Computed values

## tetragonal NiRhTi$_{4}$ (space group P4/mmm)
r²SCAN results
energy of formation: -0.48 eV per atom

## rhombohedral CdIn$_{2}$O$_{6}$Si (space group R3), R3 ordering, 38% unlike pairs
SevenNet-0 (machine-learned potential) results
energy relative to the R-3 order: 13.02 meV/atom

## rhombohedral CdCl$_{6}$In$_{2}$Sr (space group R3)
LDA results
remark: doubtful: it relaxed to a cell whose proportions differ from the given one's by over 8%
hole mass (harmonic mean over directions): 2.934 m_e

## monoclinic Hg$_{3}$Pb$_{3}$S$_{2}$Se$_{4}$ (space group Cm)
PBEsol results
mean electron mass: 0.29 electron masses

## cubic AuW$_{3}$ (space group Pm$\bar{3}$n), -0.8% uniaxial strain parallel to [111]
AM05 results
remark: doubtful
density of states within about 0.2 eV of the Fermi level: 0.619 states/eV per atom

## monoclinic As$_{2}$Ga$_{2}$ORb$_{2}$ (space group C2/m)
r²SCAN results
onset of strong absorption (10 per μm): 2.384 eV
reflectance at 589 nm: 25.55 %
refractive index at 589 nm: 3.030
extinction coefficient at 589 nm: 0.194
refractive index at 193 nm: 1.674
extinction coefficient at 193 nm: 2.128

## tetragonal Al$_{3}$CuMo$_{2}$ (space group P4/mmm), +2% isotropic strain within the (001) plane
HSE06 results
volume: 15.3 Å³ per atom

## tetragonal HgIn$_{4}$Pd (space group P4/mmm)
HSE12 results
theoretical band gap: 0.00 eV

## tetragonal Cu$_{3}$V (space group P4/mmm)
r²SCAN results
lattice constant a: 2.506 Å
lattice constant c: 7.553 Å
density: 8.454 g/cm³
mean distance to the nearest neighbour: 2.506 Å
shortest distance from Cu to another atom: 2.506 Å

## orthorhombic CoMnSi (space group Pnma), +3% isotropic strain within the (001) plane
PET-OMat-S (machine-learned potential) results
volume: 12.4 Å³ per atom
lab value: unstrained CoMnSi (Pnma): volume 12.34 Å³/atom (diffraction)

## Ba2SnOS3 (space group Immm)
r²SCAN results
shear modulus (Hill average): 31.54 GPa
Young's modulus (Hill average): 81.12 GPa
Poisson's ratio (Hill average): 0.286
longitudinal speed of sound in a polycrystal: 4.620 km/s
transverse speed of sound in a polycrystal: 2.529 km/s

## orthorhombic Cl$_{5}$ScSn (space group Immm)
HSE06 results
remark: doubtful: it includes the strain energy of another functional's geometry
energy of formation: -1.66 eV per atom

## rhombohedral Co$_{3}$NiSi$_{6}$Ta$_{2}$ (space group R3m), at a pressure of 9 GPa
PET-OMAD-S (machine-learned potential) results
volume: 13.1 Å³ per atom

## Sr2UP2O10 (space group C2/m)
r²SCAN results
volume: 14.1 Å³ per atom

## orthorhombic AlPbZnZr (space group Pmmm), -0.8% isotropic strain within the (001) plane
optB86b-vdW results
density of states within about 0.2 eV of the Fermi level: 0.450 states/eV per atom

## tetragonal Co$_{5}$Si$_{3}$U (space group P4/mmm), +1.5% isotropic strain within the (001) plane
r2SCAN-L results
density of states within about 0.2 eV of the Fermi level: 0.568 states/eV per atom
spin polarisation near the Fermi level: 39.11 %
largest spin moment on one atom: 1.958 μB

## orthorhombic germanium(IV) oxide (space group Pbca), using the TiO$_{2}$ cell parameters
r²SCAN results
mean distance to the nearest neighbour: 1.900 Å
mean distance from the Ge site to its 6 nearest neighbours: 1.950 Å

## rhombohedral Se$_{12}$WY$_{6}$ (space group R$\bar{3}$)
PET-OMAD-S (machine-learned potential) results
bulk modulus: 54 GPa

## Al6MoO12 (space group R-3)
PET-OMat-S (machine-learned potential) results
volume: 9.3 Å³ per atom

## CaIrO3 (space group P6322), +1.5% biaxial strain in the (0001) plane
OFR2 results
density of states within about 0.2 eV of the Fermi level: 0.561 states/eV per atom
mean in-plane stress, positive in tension: 2.722 GPa

## monoclinic S$_{2}$Sb (space group C2/m), +3% equibiaxial strain in (001), other strain components zero
r2SCAN+D3(BJ) results
mean electron mass: 0.75 electron masses

## thortveitite (scandium pyrosilicate) (space group C2/m), at a pressure of 5 GPa
PBEsol results
theoretical band gap: 4.52 eV

## tetragonal B$_{7}$NSb$_{6}$ (space group I$\bar{4}$m2)
PET-OMat-S (machine-learned potential) results
lowest optical phonon at the zone centre (negative if imaginary): -566.8 cm⁻¹

## orthorhombic CdK$_{2}$Pb (space group Cmcm)
PBEsol results
energy of formation: -0.16 eV per atom

## cubic Ag$_{15}$Cl$_{3}$P$_{4}$S$_{16}$ (space group I$\bar{4}$3d)
r²SCAN results
volume: 21.8 Å³ per atom
lab value: volume 21.49 Å³/atom (diffraction)

## orthorhombic Al$_{3}$NbRu$_{3}$Ti (space group Pmm2)
SCAN results
theoretical band gap: 0.00 eV

## monoclinic O$_{8}$Sr$_{2}$V$_{3}$ (space group C2/m)
r²SCAN results
volume: 13.1 Å³ per atom

## monoclinic Al$_{2}$BGaInP$_{5}$ (space group Cm)
PBEsol results
volume: 19.2 Å³ per atom

## CeNiAlSi3 (space group Cmcm)
PBEsol results
theoretical band gap: 0.00 eV

## tetragonal Se$_{2}$Sr$_{2}$Te (space group I4/mmm)
HSE06 results
theoretical band gap: 1.44 eV

## rhombohedral MnS$_{2}$Te (space group R$\bar{3}$m), +2% isotropic strain within the (0001) plane
r2SCAN-L results
density of states within about 0.2 eV of the Fermi level: 0.792 states/eV per atom
mean Fermi velocity: 3.415 10⁵ m/s
spin polarisation near the Fermi level: -40.61 %
largest spin moment on one atom: 2.190 μB

## tetragonal AgMg$_{3}$Y$_{4}$ (space group P4/mmm), -1% isotropic strain within the (110) plane
HSE06 results
theoretical band gap: 0.00 eV